formula & symmetry & system & theory & remark & result & observed \\
\hline
periclase (magnesium monoxide) & - & - & PBE & - & B$_{0}$ 152 GPa & bulk modulus = 162 GPa (periclase, 298 K) \\
AgGaMg$_{2}$Se$_{4}$ & Pmn2$_{1}$ & +1.2% biaxial strain in the (010) plane & PBEsol & - & hole effective mass m$_{h}$* harmonically averaged over directions 0.422 m₀; total energy per atom referenced to zero strain 1.570 meV per atom; average in-plane normal stress (+ tensile, − compressive) 0.874 GPa & - \\
FeMnSi$_{4}$ & I422 & on the lattice of MnFeGe4 & PBEsol & - & average DOS within approximately ±0.2 eV of the Fermi level 0.526 states/eV per atom; spin polarisation in the vicinity of the Fermi level -17.36 %; maximum local spin moment 1.310 Bohr magnetons & - \\
PbCd2S3 & Cmmm & - & LAK & - & theoretical bandgap energy 0.50 eV & - \\
ordered Mg$_{0.5}$Zn$_{0.5}$Sc$_{2}$O$_{4}$ & F$\bar{4}$3m & +2.4% uniaxial strain along [001], other dimensions held & r2SCAN & - & hole effective mass m$_{h}$* harmonically averaged over directions 1.227 m₀; total energy per atom referenced to zero strain 4.750 meV per atom; σ (uniaxial, tension positive) 5.653 GPa & - \\
wurtzite cadmium(II) telluride & P6$_{3}$mc & - & MACE-MPA-0 (machine-learned potential) & - & V/N 36.9 Å³ per atom & CdTe (F-43m): volume = 34.01 Å³/atom (diffraction) \\
gamma-TiH & P42/mmc & - & PBE & - & V/N 10.0 Å³ per atom & - \\
BaSnO2Se & P4/mmm & - & PBEsol & - & ΔH$_{f}$ -1.51 eV atom⁻¹ & - \\
α-germanium(II) telluride & R3m & +2.4% uniaxial strain along [0001], other dimensions held & PET-MAD-S 1.6 (machine-learned potential) & without LO-TO splitting & top zone-centre optical mode 153 cm^-1 & unstrained GeTe (rhombohedral, R3m): highest zone-centre phonon = 122 cm⁻¹ (A1 mode, Raman) \\
Ge$_{4}$Ni$_{3}$Pd & Pm & +3% uniaxial strain along [010], other dimensions held & optB88-vdW & - & average DOS within approximately ±0.2 eV of the Fermi level 0.358 states/eV per atom & - \\
BaScInSi2 & Cmmm & - & LDA & - & average DOS within approximately ±0.2 eV of the Fermi level 0.522 states/eV per atom & - \\
r-boron nitride & - & - & r2SCAN+rVV10 & - & C33 37.90 GPa; C44 6.72 GPa; ν$_{VRH}$ 0.217 & BN (cubic, F-43m): Poisson's ratio = 0.121 (298 K, isotropic aggregate average from single-crystal elastic constants) \\
ordered PbZr$_{0.5}$Ti$_{0.5}$O$_{3}$ & P4mm & - & BLYP & doubtful: it relaxed to a cell whose proportions differ from the given one's by over 8% & ΔH$_{f}$ -2.65 eV atom⁻¹ & - \\
B2 AgCd & - & - & PBE+D3 & - & average DOS within approximately ±0.2 eV of the Fermi level 0.258 states/eV per atom; avg. Fermi velocity v$_{F}$ 14.44 10⁵ m/s; C11 65.98 GPa; C12 71.47 GPa; C44 41.42 GPa & - \\
NbO$_{5}$Ta & Cm & -2.25% biaxial strain in the (001) plane & GLLB-SC & - & electron band mass 1.03 m₀ & - \\
wurtzite GeC & P63mc & - & GW (G0W0@PBEsol) & - & theoretical smallest valence-to-conduction band gap at the same k-point 3.943 eV & - \\